DFT results

PET-OMat-S (machine-learned potential) predicts that B4P2BiSb in P-4m2 has a volume of 15.3 Å³ per atom.

DFT (LDA) gives zinc-blende ZnTe (+1.2% uniaxial strain parallel to [001]) a volume of 26.7 Å³ per atom. Experiment gives unstrained ZnTe (F-43m) a volume of 28.22 Å³/atom (diffraction).

DFT (r2SCAN) gives Sc2ZrIn in P4/mmm (-1% biaxial strain in the (001) plane) a volume of 23.0 Å³ per atom.

DFT (r2SCAN) gives CsK2Rb2F5 in C2/m (-1% uniaxial strain along [001]) a volume of 21.8 Å³ per atom.

hybrid DFT (HSE06) gives BaP2 in #141 a volume of 24.8 Å³ per atom.

OFR2 gives Ta3Cr2 in R-3m a volume of 15.1 Å³ per atom.

rVV10 gives SnSe2 (tin diselenide) in #166 a volume of 27.7 Å³ per atom. In experiments on SnSe2 (P-3m1), the volume is 25.64 Å³/atom (diffraction).

DFT-PBEsol predicts that AlAsBGa2Sb3 in #6 has a volume of 24.2 Å³ per atom.